DFT results

compound & space group & case & functional & remark & result & lab value \\
\hline
NbLiO$_3$ & P$\bar{1}$ & - & DFT-PBEsol & - & static dielectric constant 16 & NbLiO3 (R3c): static permittivity 28 (single crystal, along polar axis) \\
TiTaW4 & Cmmm & - & optB88-vdW & - & V/N 16 Å^3/atom & - \\
HgCdC$_4$N$_4$Se$_4$ & I$\bar{4}$ & - & DFT (r2SCAN) & - & static dielectric constant 6 & - \\
BeOsGe & I4mm & on the lattice of BeOsSi & DFT (LDA) & - & calculated electronic band gap 0.3 eV & - \\
Ca2YS3 & P-3m1 & - & DFT (LDA) & - & electronic DOS in a window of about ±0.2 eV centered on the Fermi energy 0.209 states/eV per atom & - \\
K2TlTaSe4 & I-42m & -2.4% biaxial strain in the (001) plane & DFT (r2SCAN) & - & V/N 31 Å^3/atom & - \\
monoclinic Ga2S3 & Cc & - & hybrid DFT (HSE06) & - & V/N 22 Å^3/atom & volume 21.34 Å³/atom (294 K, diffraction) \\
Pd$_3$Mo & I4/mmm & - & DFT (r2SCAN) & - & electronic DOS in a window of about ±0.2 eV centered on the Fermi energy 0.709 states/eV per atom; ⟨v$_F$⟩ 4.013 10⁵ m/s; Hill-averaged shear modulus G$_H$ 95.23 GPa; isotropic Young's modulus in the Voigt–Reuss–Hill (VRH) scheme 251.2 GPa; elastic stiffness coefficient c$_{11}$ 311.5 GPa; elastic stiffness coefficient c$_{12}$ 206.7 GPa & - \\
ZrSnS$_2$Te$_2$ & Cm & - & optB88-vdW & - & calculated electronic band gap 0.0 eV & - \\
K2ScSbTe3S & Pm & +2.4% uniaxial strain along [001], other dimensions held & DFT-PBEsol & - & calculated E$_g$^dir 1.416 eV & - \\
SrPbF6 & P312 & - & DFT-PBEsol & - & bulk elastic modulus 19 GPa & - \\
PtSrAs & P6$_3$/mmc & - & DFT-PBEsol & doubtful & phonon contribution to the basal-plane electrical resistivity at 300 K 36.90 μΩ-cm; phonon resistivity ρ$_{ph}$ parallel to c at T = 300 K 389.1 μΩ-cm; electron-phonon interaction constant lambda 0.860; electron mean free path λ (300 K) 2.850 nm & - \\
Ta$_2$Si & I4/mcm & (001)-plane biaxial strain: -3% & DFT-PBEsol & - & V/N 15 Å^3/atom & - \\
Al$_2$Be$_2$Si$_2$P$_5$N & P1 & - & r2SCAN+D3(BJ) & - & harmonic mean of the directional hole effective masses 0.530 m_e & - \\
Pb3SnO6 & R-3 & at 6 GPa & GLLB-SC & - & calculated E$_g$^dir 2.916 eV & - \\
N2Se3O & Cc & - & r2SCAN+rVV10 & doubtful & electron band mass 2.85 m_e & - \\